* ordered In0.75Ga0.25P in P-43m, -2% biaxial strain in the (001) plane: GLLB-SC hole mass (harmonic mean over directions) 0.214 m_e
* Ag2LiCl2Br in P3m1: GW (G0W0@PBE) calculated band gap 3.31 eV
* CSiO4 in Imm2, at 7.5 GPa: DFT-HSE06 calculated smallest direct gap 7.393 eV
* BaCaF2Cl2 in P4mm, +1.6% uniaxial strain along [001]: GW (G0W0@LDA) calculated band gap 7.85 eV
* PbO, sheet: DFT-r2SCAN ionization potential 4.86 eV
* HfZrTi2Si2Ge2 in Pm, -1% biaxial strain in the (100) plane: MACE-MPA-0 (machine-learned potential) energy relative to the unstrained cell 2.707 meV/atom, mean in-plane stress, positive in tension -2.632 GPa
* 4H-SiC, -0.75% biaxial strain in the (0001) plane: DFT (LDA) volume 10.0 Å³/atom [experimental value: unstrained SiC (24-layer polytype, R3m): volume 10.37 Å³/atom (diffraction)]
* ordered PbS0.5Se0.5 in R-3m: PET-OMat-S (machine-learned potential) (remark: without LO-TO splitting) highest zone-center phonon 182 cm-1
* MgCd2ZnSe4 in Cm: DFT-PBEsol formation energy -0.73 eV/atom
* W2MoGe3Si3 in I4mm, +2% biaxial strain in the (001) plane: DFT-r2SCAN lattice constant a 3.332 Å, lattice constant c 23.84 Å, density 9.609 g/cm³, mean distance to the nearest neighbour 2.599 Å, shortest distance from W to its first shell of neighbours 2.580 Å, longest distance from W to its first shell of neighbours 2.789 Å
* luzonite-type In0.75Ga0.25As in P-43m, -3% uniaxial strain along [110]: PET-OMAD-S (machine-learned potential) volume 26.5 Å³/atom
* ilmenite-type LiNbO3 in R-3: DFT-PBEsol volume 11.0 Å³/atom [experimental value: volume 11.26 Å³/atom (diffraction)]
* TiCo2Al2 in I4mm, -1% uniaxial strain along [100]: PET-OMAD-S (machine-learned potential) volume 12.4 Å³/atom
* NbMo2N3 in P-6m2, -0.5% biaxial strain in the (10-10) plane: DFT-r2SCAN calculated band gap 0.00 eV
* CdInGaSe4 in P222: DFT-PBEsol calculated band gap 0.84 eV
* zinc-blende BAs: GFN1-xTB (tight binding) hole mass (harmonic mean over directions) 0.201 m_e
* ZrPtSi2 in Pmc21, +2% uniaxial strain along [010]: rSCAN volume 16.6 Å³/atom
* Li2AgHF2 in P-3m1, -0.75% biaxial strain in the (0001) plane: DFT-PBE (remark: doubtful) density of states within about 0.2 eV of the Fermi level 0.059 states/eV per atom
* BaMnO3 in R3m, +1.5% biaxial strain in the (0001) plane: optB88-vdW largest spin moment on one atom 2.476 μB [experimental value: unstrained BaMnO3 (hexagonal, P63/mmc): ordered moment 3 μB (for Mn, 1.8 K)]
* CrAlO2Cl2 in Pmm2: rev-vdW-DF2 (remark: doubtful) electron effective mass 1.88 m_e
* RbCuAlN2 in P-4m2: DFT-PBE formation energy -0.09 eV/atom
* ZrTi3Si4 in Cmc21, -1.5% biaxial strain in the (100) plane: DFT-r2SCAN density of states within about 0.4 eV of the Fermi level 0.340 states/eV per atom, energy relative to the unstrained cell 6.259 meV/atom, mean in-plane stress, positive in tension -4.563 GPa
* HgCdSeTe in R3m: DFT-PBE (remark: doubtful) elastic constant C44 11.50 GPa, Poisson's ratio (Hill average) 0.351, longitudinal speed of sound in a polycrystal 2.926 km/s, transverse speed of sound in a polycrystal 1.403 km/s, elastic Debye temperature 146.1 K
* TiMoCN in P3m1: PET-MAD-S 1.6 (machine-learned potential) elastic constant C44 128.5 GPa